LAK predicts that orthorhombic GaSc5N6 (No. 38) has a CBM effective mass of 0.56 m0.
MACE-MPA-0 (machine-learned potential) predicts that hexagonal close-packed Al (remark: without LO-TO splitting) has an ω_max(Γ) of 234 1/cm.
WC gives HfGeN2 (C2/m) (remark: doubtful: it includes the strain energy of another functional's geometry) a formation energy per atom of -1.05 eV atom⁻¹.
GLLB-SC predicts that trigonal Mo4S3Se5 (No. 156) (ordering with P3m1 symmetry, 10% of pairs unlike) has a calculated band gap of 0.89 eV.
WC predicts that tetragonal W2MoGe3Si3 (No. 107) has a calculated band gap of 0.00 eV.
DFT (PBE) gives monoclinic CdCo2O3 (No. 12) (under biaxial strain of +1% in the (001) plane) a length of lattice vector a of 5.601 Å, a cell parameter along the b axis of 3.167 Å, a unit-cell parameter c of 7.309 Å, a theoretical density of 7.131 g/cm^3, a mean NN distance of 2.126 Å and a minimum distance from Cd to its nearest neighbors of 2.367 Å.
PET-OMAD-S+D3(BJ) (machine-learned potential) predicts that Zr2S3Se (P3m1) has a V/N of 21.0 Å^3/atom.
Experiment gives unstrained Cu3TeS3Cl (R3m) a highest zone-centre phonon of 359 cm⁻¹ (powder, Raman). DFT (r2SCAN) predicts that rhombohedral Cu3TeS3Cl (No. 160) (under biaxial strain of +1.6% in the (0001) plane) (remark: without LO-TO splitting) has an ω_max(Γ) of 340 1/cm.